Simulation summary

Crystal & Symmetry & System & Functional & Remark & Result & experimental value \\
\hline
CsRb$_2$SbF$_6$ & R3 & - & SevenNet-0 (machine-learned potential) & - & softest optical mode frequency at q = 0 (negative if unstable) 57.31 1/cm & - \\
TlPN$_2$ & Fd$\bar{3}$m & - & DFT-r2SCAN & - & m$_e$* 0.25 m_0 & - \\
Ba$_2$Rh$_4$Ga$_2$AsP & Amm2 & - & DFT-HSE06 & - & volume 21 Å^3/atom & - \\
Cs3RhF6 & R-3 & - & DFT-PBEsol & - & unit cell dimension a 6.791 Å; c 15.61 Å; mass per unit volume 4.920 g/cm³; average nearest-neighbor distance ⟨d$_{NN}$⟩ 2.272 Å; mean Cs–neighbor distance (6 nearest neighbors) 2.972 Å & - \\
BeMgGeTe$_4$ & I$\bar{4}$ & - & mBEEF & - & calculated lowest direct band-gap energy E$_{dir}$ 1.543 eV & - \\
RhIr$_4$Al$_5$ & P4/mmm & - & PET-OMat-S (machine-learned potential) & - & softest optical mode frequency at q = 0 (negative if unstable) 62.02 1/cm & - \\
BaAuSiGe$_2$ & I4mm & - & DFT-r2SCAN & - & calculated band gap 0.0 eV & - \\
Hf$_6$Mo$_2$WPd$_3$ & Cmmm & - & vdW-DF3-opt2 & - & formation enthalpy -0.4 eV/atom & - \\
CuScW$_2$O$_8$ & C2/c & - & DFT-PBEsol & - & volume 11 Å^3/atom & - \\
InTaO4 & C2/m & +1.5% uniaxial strain along [010], other dimensions held & DFT-r2SCAN & - & softest optical mode frequency at q = 0 (negative if unstable) 60.23 1/cm; average ε$_∞$ 3.933; n$_∞$ (orientational average) 1.983 & - \\
CuAuAgIn & I$\bar{4}$m2 & - & AM05 & - & volume 16 Å^3/atom & - \\
tetragonal yttrium dicarbide & - & +2% biaxial (001) strain at constant perpendicular cell length & DFT-r2SCAN & - & average nearest-neighbor distance ⟨d$_{NN}$⟩ 1.677 Å; shortest C nearest-neighbour distance 1.293 Å; maximum first-shell C–neighbour separation r$_{max}$ 1.293 Å & - \\
LaSF & P63/mmc & - & AM05 & - & volume 19 Å^3/atom & LaSF (P4/nmm): volume = 18.96 Å³/atom (diffraction) \\
CuAlF$_6$ & R$\bar{3}$ & - & HISS & - & volume 11 Å^3/atom & - \\
rhombohedral LaAlO3 & R-3c & -1.2% uniaxial strain along [1-100] & DFT-HSE06 & - & calculated band gap 5.2 eV & unstrained LaAlO3 (R-3c): band gap = 5.6 eV (single crystal, optical measurement) \\
MnAu2 & Immm & on the lattice of MnPt2 & PBEsol+SOC & - & density of states within about 0.2 eV of the Fermi energy 0.466 states/eV per atom; largest local magnetic moment (spin contribution) 3.643 μB; highest atom-resolved orbital moment m$_L$ in absolute value 0.018 μB & unstrained MnAu2 (tetragonal, I4/mmm): ordered moment = 3.04 μB (for Mn, 290 K) \\
ordered MgSe$_{0.4}$Te$_{0.6}$ & I$\bar{4}$m2 & ε_[001] = -1.6%, uniaxial & DFT-r2SCAN & - & low-frequency dielectric constant 7 & - \\
MgCdZn2O4 & Pmm2 & - & vdW-DF2 & doubtful & m$_h$* (harmonic average over directions) 1.629 m_0 & - \\
Zn4TeSe3 & P-43m & - & DFT (LDA) & - & largest normal-mode wavenumber at the simulation cell's Brillouin-zone center 215.6 1/cm; energy of mixing ΔE$_{mix}$ (reference states: ZnTe and ZnSe, both in space group F$\bar{4}$3m) 18.86 meV per atom & - \\
YCo$_2$GeAs & Fmm2 & - & PBEsol+DMFT & - & maximum dynamically screened moment of a d shell in the paramagnetic state 0.400 μB; largest instantaneous d-shell magnetic moment 1.416 μB; quasi-particle mass in units of the bare band mass 1.740 & - \\
BaFe2PAs & I4mm & -0.75% uniaxial strain along [100] & PET-OMat-S (machine-learned potential) & - & softest optical mode frequency at q = 0 (negative if unstable) 89.16 1/cm & - \\
LiZn2ScO4 & I-42m & - & optB88-vdW & - & formation enthalpy -2.4 eV/atom & - \\
YIrH$_6$ & R$\bar{3}$m & - & PET-OMat-S (machine-learned potential) & - & bulk modulus B$_0$ 74 GPa & - \\
Cd$_2$MgZn$_3$S$_6$ & P1 & - & DFT-r2SCAN & - & low-frequency dielectric constant 8 & - \\
MgCd$_5$Se$_4$Te$_2$ & P31m & fixed MgZn$_5$Se$_4$Te$_2$ cell & optB88-vdW & - & calculated lowest direct band-gap energy E$_{dir}$ 1.223 eV & - \\
IrAl5 & Pmmm & +1.6% biaxial strain in the (010) plane & DFT-r2SCAN & - & maximum first-shell Ir–neighbour separation r$_{max}$ 2.907 Å; lattice strain perpendicular to the (010) planes -1.464 % & - \\
Mg2Cd & C2/c & - & DFT-r2SCAN & - & mean distance between the cadmium site and the 10 closest atoms 3.099 Å & - \\
PtAuBi$_3$ & P2$_1$/m & fixed NiAuBi$_3$ cell & HISS & - & calculated band gap 0.0 eV & - \\
ZnTe (zinc telluride) & P6$_4$22 & ε_[1$\bar{1}$00] = -0.8%, uniaxial & GW (G0W0 from r²SCAN) & - & calculated band gap 1.4 eV & unstrained ZnTe (phase not stated): band gap = 2.26 eV (300 K, direct; zincblende and wurtzite not distinguished) \\
Y2VAsO8 & I-4m2 & - & DFT-PBEsol & - & v$_t$ (polycrystal) 3.436 km/s; elastic Debye temperature θ$_D$ 486.1 K & - \\
GaAsSe3Te & P1 & - & DFT-PBEsol & - & largest normal-mode wavenumber at the simulation cell's Brillouin-zone center 262.5 1/cm & - \\
BiO2 & C2/c & -2.4% uniaxial strain along [100] & vdW-DF3-opt2 & - & calculated band gap 1.0 eV & unstrained BiO2 (monoclinic, C2/c): optical gap = 2.0 eV (powder, UV-Vis diffuse reflectance) \\